## trigonal Mn₂ZnTe₃ in P3̄m1, No. 164, -0.5% uniaxial strain along [0001]
MACE-MPA-0 (machine-learned potential) results
average volume per atom: 24.2 Å³ per atom

## cubic BaMgFeH₆ in F4̄3m, No. 216
PBEsol results
calculated density: 3.927 g/cm3
average distance from each atom to its closest neighbor: 1.809 angstrom
a-axis lattice constant: 7.231 angstrom
average distance from the Mg site to its 12 nearest neighbors: 2.566 angstrom

## cubic BaTiO3 in Pm-3m
PET-OMAD-S (machine-learned potential) results
Hill shear modulus: 110.2 GPa
Young's modulus (Voigt–Reuss–Hill average): 272.1 GPa
elastic stiffness coefficient c11: 295.9 GPa
elastic stiffness coefficient c12: 108.0 GPa
elastic stiffness coefficient c44: 122.6 GPa
experiment: Young's modulus = 120 GPa (cubic, ceramic, above Tc), C11 = 214 GPa (cubic), C12 = 140 GPa (cubic), C44 = 108 GPa (cubic, single crystal, paraelectric phase); BaTiO3 (P4mm): shear modulus = 37 GPa (298 K)

## orthorhombic MnPtTe₂ in Pmma, No. 51, +2% uniaxial strain along [100]
PBEsol results
magnetization M: 0.83 μB/atom

## trigonal ScGe₂SbTe₅ in P3m1, No. 156, +2% biaxial strain in the (0001) plane, other dimensions held
rev-vdW-DF2 results
average distance from each atom to its closest neighbor: 2.960 angstrom
min. Sc–1NN distance: 2.908 angstrom
first-shell Sc bond distance (max.): 3.051 angstrom

## trigonal Bi₃Te₂Se in P3̄m1, No. 164
PET-OMat-S+D3(BJ) (machine-learned potential) results
remark: without LO-TO splitting
ω_max(Γ): 155 cm⁻¹

## tetragonal PbTiO₃ in P4mm, No. 99
PBEsol results
static εr: 77.7
experiment: static permittivity = 200 (ceramic, approximate)

## monoclinic GeSi₂N₄ in Cc, No. 9, -0.5% biaxial strain in the (010) plane
GFN1-xTB (tight binding) results
average volume per atom: 10.8 Å³ per atom

## monoclinic ordered In₀.₇₅Al₀.₂₅P in Cm, No. 8, on the lattice of Ga3AlP4
r2SCAN results
average distance from each atom to its closest neighbor: 2.318 angstrom
average distance from the In site to its 4 nearest neighbors: 2.403 angstrom

## FePb2 in P42/mnm
PBE results
magnetization M: 0.45 μB/atom

## tetragonal Na₂La₂Zr₃O₁₀ in I4/mmm, No. 139
r2SCAN results
formation energy from the elements: -3.32 eV atom⁻¹

## MgZnO2 in Pmc21, -2% uniaxial strain along [100]
PBE0@PBE results
calculated minimum direct band gap: 4.606 eV
experiment: MgZnO2 (alloy, P63mc): band gap = 4.5 eV (film)

## Zr2CoAuIn in Cmmm
MACE-MPA-0 (machine-learned potential) results
B0: 104 GPa

## rhombohedral Li₃Ni₃OF₇ in R3m, No. 160
r2SCAN results
max. atomic spin moment ms: 1.710 μB

## BiSbSTe₂, isolated sheet, +1.5% biaxial strain in its plane
PBEsol results
lowest zone-center optical phonon frequency (negative if imaginary): 40.69 cm⁻¹

## cubic ordered Ba₀.₅Sr₀.₅HfO₃ in Fm3̄m, No. 225
LDA results
formation energy from the elements: -3.78 eV atom⁻¹